Computed values

Na2WO4 (Fd-3m) by DD-r²SCANH with spin-orbit coupling → theoretical band gap E$_{g}$ 8.88 eV
As2 Bi1 O8 Tl1 (Pm) by hybrid DFT (HSE06) → theoretical band gap E$_{g}$ 1.37 eV
Au3 Mg1 (P6$_{3}$/mmc) by DFT (r2SCAN) → theoretical band gap E$_{g}$ 0.00 eV
LiNbO3-type ZnSnO$_{3}$ (R3c) by hybrid DFT (HSE06) → theoretical band gap E$_{g}$ 3.21 eV; vs experiment: band gap = 3.4 eV
Dy6 Ni16 Si7 (Fm$\bar{3}$m) by DFT (r2SCAN) (remark: 4f levels left out) → theoretical band gap E$_{g}$ 0.00 eV
Ar1 As4 Ne1 O6 (Cm) by hybrid DFT (HSE06) → theoretical band gap E$_{g}$ 5.49 eV
Au1 La1 Sn1 (P6$_{3}$mc) by r²SCAN+rVV10 → theoretical band gap E$_{g}$ 0.00 eV
Ba1 F4 Tl2 (I4/mmm) by hybrid DFT (HSE06) → theoretical band gap E$_{g}$ 4.05 eV
Cu5Hg2Ga5Cl24 (P2), start: r²SCAN by GW (G0W0 from r²SCAN) → theoretical band gap E$_{g}$ 1.33 eV
N3 Na1 Si2 (Cmc2$_{1}$) by hybrid DFT (HSE06) → theoretical band gap E$_{g}$ 5.76 eV
Ge2 Mg1 Na4 Se6 (C2) by DD-RSH-CAM with spin-orbit coupling → theoretical band gap E$_{g}$ 3.64 eV; vs experiment: band gap = 2.53 eV (UV-vis-NIR diffuse reflectance)
double perovskite Ba2ScTaO6 (Fm-3m) by DFT (r2SCAN) → theoretical band gap E$_{g}$ 3.63 eV; vs experiment: band gap = 4.66 eV (powder, diffuse reflectance)
CoAl3O6 (Pc) by DFT (r2SCAN) → theoretical band gap E$_{g}$ 1.90 eV
Ba1 Mn1 O6 Sb1 (P312) by r²SCAN+U → theoretical band gap E$_{g}$ 0.00 eV
Sn1 Y2 (P6$_{3}$/mmc) by DFT (r2SCAN) → theoretical band gap E$_{g}$ 0.00 eV
B1 C2 Tm1 Y1 (I4mm) by DFT (r2SCAN) (remark: 4f levels left out) → theoretical band gap E$_{g}$ 0.00 eV